{"compound": "zinc-blende Si0.5Ge0.5", "system": "biaxial ε_∥ = -2.25%, (001) plane", "method": "DFT-r2SCAN", "calculated smallest direct gap [eV]": 2.343}
{"compound": "hafnia (HfO2)", "space_group": "Pbca", "experiment": "HfO2 (monoclinic, P21/c): smallest direct gap 5.61 eV (powder, 300 K, diffuse reflectance)", "method": "DFT-PBEsol", "calculated smallest direct gap [eV]": 4.396}
{"compound": "ordered Hg0.5Cd0.5Se", "space_group": "P3m1", "method": "DFT-HSE06", "calculated smallest direct gap [eV]": 0.615}
{"compound": "ordered In0.75Ga0.25Se0.75S0.25", "space_group": "P3m1", "method": "GW (G₀W₀@PBE)", "calculated smallest direct gap [eV]": 1.268}
{"compound": "ordered Mg0.5Zn0.5F2", "space_group": "Cmmm", "system": "biaxial ε_∥ = -1.5%, (001) plane", "method": "HSE06@PBE", "calculated smallest direct gap [eV]": 7.856}
{"compound": "Pb3ZrTi2O9", "space_group": "P4mm", "system": "+1.6% uniaxial strain along [001]", "method": "PBE0", "calculated smallest direct gap [eV]": 4.592}
{"compound": "ordered Mg0.5Zn0.5TiO3", "space_group": "R3", "system": "biaxial ε_∥ = -0.5%, (0001) plane", "method": "DFT-PBE", "calculated smallest direct gap [eV]": 3.295}
{"compound": "h-boron nitride", "space_group": "P63/mmc", "system": "P = 3 GPa", "experiment": "BN (hexagonal (layered), P63/mmc): smallest direct gap 6.42 eV (film, 300 K, photocurrent excitation spectroscopy)", "method": "HSE06@PBE", "calculated smallest direct gap [eV]": 4.565}